Calculated properties

ThCr2Si2-type LaIr2Si2 was studied in DFT-PBEsol, where its mass per unit volume equals 11.16 g/cc, its mean nearest-neighbour (NN) spacing equals 2.564 angstrom, its unit cell dimension a equals 4.102 angstrom, its c equals 10.25 angstrom and its Ir-site bond length averaged over the 4 nearest neighbours equals 2.410 angstrom. When it is measured, a = 4.111, c = 10.3 Å (ThCr2Si2-type (low-temperature polymorph), 300 K, powder XRD).
Within DFT-PBEsol, rock-salt HfN (+2% uniaxial strain along [001]) is found to have a mass per unit volume of 13.82 g/cc, a mean nearest-neighbour (NN) spacing of 2.244 angstrom, a shortest N–X distance (X in the first shell) of 2.244 angstrom, a maximum distance from N to its first-shell neighbors of 2.296 angstrom and a strain averaged over the two transverse directions of -0.289 %. Experiment gives unstrained HfN (cubic, Fm-3m) a density of 13.8 g/cm³ (298 K).
HfTaCN in P3m1, trigonal was studied in DFT-PBEsol, where its mass per unit volume equals 14.29 g/cc, its mean nearest-neighbour (NN) spacing equals 2.216 angstrom, its unit cell dimension a equals 3.096 angstrom, its c equals 5.395 angstrom and its Ta-site bond length averaged over the 6 nearest neighbours equals 2.213 angstrom.
Within DFT-PBEsol, BaCa2As2 in P-3m1, trigonal is found to have a mass per unit volume of 3.823 g/cc, a mean nearest-neighbour (NN) spacing of 3.022 angstrom, a unit cell dimension a of 4.838 angstrom, a c of 7.869 angstrom and a Ca-site bond length averaged over the 4 nearest neighbours of 2.948 angstrom.
Ba3CdO4 in Pm-3m was studied in DFT-PBEsol, where its mass per unit volume equals 6.430 g/cc, its mean nearest-neighbour (NN) spacing equals 2.668 angstrom, its unit cell dimension a equals 5.336 angstrom, its mean Cd–neighbor distance (6 nearest neighbors) equals 2.668 angstrom and its mean Ba–neighbor distance (6 nearest neighbors) equals 2.668 angstrom.
Ni3Pb in Pm-3m, cubic was studied in DFT-PBEsol, where its mass per unit volume equals 12.07 g/cc, its mean nearest-neighbour (NN) spacing equals 2.651 angstrom, its unit cell dimension a equals 3.750 angstrom and its Pb-site bond length averaged over the 12 nearest neighbours equals 2.651 angstrom.
ZrHf2C3 in Immm was studied in DFT-PBEsol, where its mass per unit volume equals 10.82 g/cc, its mean nearest-neighbour (NN) spacing equals 2.305 angstrom, its unit cell dimension a equals 3.272 angstrom, its b equals 4.627 angstrom, its c equals 9.817 angstrom and its Hf-site bond length averaged over the 6 nearest neighbours equals 2.309 angstrom.
Within DFT-PBEsol, AgCuGe2 in P-3m1, trigonal is found to have a mass per unit volume of 7.716 g/cc, a mean nearest-neighbour (NN) spacing of 2.506 angstrom, a unit cell dimension a of 3.868 angstrom, a c of 5.259 angstrom and a Ge-site bond length averaged over the 6 nearest neighbours of 2.602 angstrom.
Within DFT-PBEsol, Na3YLu2S6 in C2/m, monoclinic is found to have a mass per unit volume of 4.513 g/cc, a mean nearest-neighbour (NN) spacing of 2.723 angstrom, a unit cell dimension a of 6.720 angstrom, a b of 11.64 angstrom, a c of 6.958 angstrom and a β angle of the conventional unit cell of 108.8 degrees.
Within DFT-PBEsol, LaIr2 in Fd-3m, cubic is found to have a mass per unit volume of 15.59 g/cc, a mean nearest-neighbour (NN) spacing of 2.857 angstrom, a unit cell dimension a of 7.640 angstrom and an Ir-site bond length averaged over the 6 nearest neighbours of 2.701 angstrom. As measured, it has a = 7.694 Å (single crystal, single-crystal X-ray diffraction).
TiSiC2 in P-4m2, tetragonal was studied in DFT-PBEsol, where its mass per unit volume equals 3.556 g/cc, its mean nearest-neighbour (NN) spacing equals 1.939 angstrom, its unit cell dimension a equals 3.182 angstrom, its c equals 4.612 angstrom and its Ti-site bond length averaged over the 4 nearest neighbours equals 2.020 angstrom.
Within DFT-PBEsol, In3P2N in I-4m2, tetragonal is found to have a mass per unit volume of 5.370 g/cc, a mean nearest-neighbour (NN) spacing of 2.378 angstrom, a unit cell dimension a of 3.963 angstrom, a c of 16.55 angstrom and a N-site bond length averaged over the 4 nearest neighbours of 2.251 angstrom.
TaVMoP3 in P-6, hexagonal was studied in DFT-PBEsol, where its mass per unit volume equals 8.218 g/cc, its mean nearest-neighbour (NN) spacing equals 2.415 angstrom, its unit cell dimension a equals 5.537 angstrom, its c equals 3.201 angstrom and its V-site bond length averaged over the 6 nearest neighbours equals 2.386 angstrom.
Within DFT-PBEsol, KSnP in P63mc, hexagonal is found to have a mass per unit volume of 3.623 g/cc, a mean nearest-neighbour (NN) spacing of 2.810 angstrom, a unit cell dimension a of 3.969 angstrom, a c of 12.68 angstrom and a P-site bond length averaged over the 3 nearest neighbours of 2.622 angstrom.
L12 Pt3In in Pm-3m, cubic was studied in DFT-PBEsol, where its mass per unit volume equals 18.26 g/cc, its mean nearest-neighbour (NN) spacing equals 2.824 angstrom, its unit cell dimension a equals 3.993 angstrom and its Pt-site bond length averaged over the 12 nearest neighbours equals 2.824 angstrom. In the lab, it shows a density of 18.33 g/cm³ (yixunite, given as specific gravity) and a = 3.992 Å (L1_2).
Within DFT-PBEsol, AgLi in I41/amd, tetragonal is found to have a mass per unit volume of 6.135 g/cc, a mean nearest-neighbour (NN) spacing of 2.768 angstrom, a unit cell dimension a of 3.915 angstrom, a c of 8.111 angstrom and a Li-site bond length averaged over the 12 nearest neighbours of 2.802 angstrom. In the lab, AgLi (I41/amd) shows a = 3.961, c = 8.283 Å (powder diffraction). In the lab, AgLi (CsCl type, Pm-3m) shows a density of 5.99 g/cm³.
CdHgS2 in P-4m2 was studied in DFT-PBEsol, where its mass per unit volume equals 6.223 g/cc, its mean nearest-neighbour (NN) spacing equals 2.532 angstrom, its unit cell dimension a equals 4.151 angstrom, its c equals 5.841 angstrom and its S-site bond length averaged over the 4 nearest neighbours equals 2.538 angstrom.
LuN2 in Fm-3m, cubic was studied in DFT-PBEsol, where its mass per unit volume equals 9.111 g/cc, its mean nearest-neighbour (NN) spacing equals 2.290 angstrom, its unit cell dimension a equals 5.289 angstrom and its N-site bond length averaged over the 4 nearest neighbours equals 2.290 angstrom.
Within DFT-PBEsol, rock-salt ScAs in Fm-3m, cubic (-1.2% biaxial strain in the (001) plane) is found to have a mass per unit volume of 5.131 g/cc, a mean nearest-neighbour (NN) spacing of 2.673 angstrom, a shortest As–X distance (X in the first shell) of 2.673 angstrom, a maximum distance from As to its first-shell neighbors of 2.715 angstrom and a relative change in the (001) interplanar spacing of 0.360 %.
Within DFT-PBEsol, ordered Ti0.25Zr0.75N in P4/mmm, tetragonal is found to have a mass per unit volume of 6.956 g/cc, a mean nearest-neighbour (NN) spacing of 2.183 angstrom, a unit cell dimension a of 3.177 angstrom, a c of 8.932 angstrom and a Ti-site bond length averaged over the 6 nearest neighbours of 2.218 angstrom.
Within DFT-PBEsol, fluorite-type AuGa2 is found to have a mass per unit volume of 9.915 g/cc, a mean nearest-neighbour (NN) spacing of 2.635 angstrom, a unit cell dimension a of 6.085 angstrom and an Au-site bond length averaged over the 8 nearest neighbours of 2.635 angstrom. Experimentally, it has a = 6.076 Å (C1).
Sc2InN3 in I4/mmm, tetragonal was studied in DFT-r2SCAN, where its mass per unit volume equals 5.738 g/cc, its mean nearest-neighbour (NN) spacing equals 2.237 angstrom, its unit cell dimension a equals 3.222 angstrom, its c equals 13.75 angstrom and its In-site bond length averaged over the 6 nearest neighbours equals 2.303 angstrom.
BeZn3Se4 in P-43m, cubic was studied in DFT-PBEsol, where its mass per unit volume equals 5.188 g/cc, its mean nearest-neighbour (NN) spacing equals 2.320 angstrom, its unit cell dimension a equals 5.504 angstrom, its mean Zn–neighbor distance (4 nearest neighbors) equals 2.430 angstrom and its mean Be–neighbor distance (4 nearest neighbors) equals 2.253 angstrom.
Within DFT-PBEsol, CuAgI2 in P-4m2 is found to have a mass per unit volume of 5.952 g/cc, a mean nearest-neighbour (NN) spacing of 2.636 angstrom, a mean Cu–neighbor distance (4 nearest neighbors) of 2.588 angstrom and a mean Ag–neighbor distance (4 nearest neighbors) of 2.781 angstrom.